crystal; symmetry; case; functional; mean atomic volume [A^3/atom]; experimental value
NaNbO3; P4mm; -; TPSSh; 12.5; NaNbO3 (Pbcm): volume = 11.88 Å³/atom (diffraction)
Cu2CdGeSeTe3; Cm; -; r2SCAN; 27.2; -
PbRuTeO6; P312; at 10 GPa; MACE-MPA-0 (machine-learned potential); 13.4; -
wurtzite CdS; -; -1% uniaxial strain along [0001]; SCAN; 25.0; unstrained CdS (P63mc): volume = 25.12 Å³/atom (diffraction)
MnCo2AgN; P4/mmm; -; PET-OMat-S (machine-learned potential); 11.6; -
In4GeSb2S; I-42m; -; PBEsol+D3(BJ); 30.6; -
CuAl2; Cmmm; -; PET-OMat-S (machine-learned potential); 14.5; CuAl2 (I4/mcm): volume = 14.96 Å³/atom (diffraction)
LaPtSb; F-43m; -; optB88-vdW; 27.5; -
Cd2Zn2Se3Te; Cm; -; Stillinger-Weber (force field); 26.6; -
CuAu2AsSe4; I-42m; -; HSE06; 24.3; -
ordered CdSe0.5Te0.5; P-4m2; -1.5% uniaxial strain along [001]; PBEsol; 31.1; -
Pt2InF8; C2/m; -; PBEsol; 15.0; -
GaB2N2P; I-4m2; +1.2% biaxial strain in the (001) plane; PBEsol; 9.7; -
Rb2TiF6; Fm-3m; -; HSE06; 18.4; -
MoP; Pnma; -; r2SCAN; 14.5; MoP (P-6m2): volume = 14.35 Å³/atom (diffraction)
Nb2MoPt; Immm; -; HSE06; 16.5; -
Cu3Au2Sn; C2/m; -2% biaxial strain in the (010) plane; PET-OMAD-S (machine-learned potential); 15.2; -
KMgSb; P6_3/mmc; -; r2SCAN; 34.7; KMgSb (P4/nmm): volume = 31.65 Å³/atom (diffraction)
Ga2Al2PSb3; Pmm2; -; r2SCAN; 26.7; -
Mg2Al2S2Se3; P-3m1; -1.5% uniaxial strain along [1-100]; r2SCAN+D3(BJ); 21.6; -
NiAuIn; F-43m; -; WC; 17.8; -
CsPbO6I; P312; -; CHGNet 0.3.0 (machine-learned potential); 20.0; -
RbTlCuAuI4; C2; -1% uniaxial strain along [100]; PBEsol; 36.9; -
K2PdS3; C2/m; -; HSE06; 23.4; -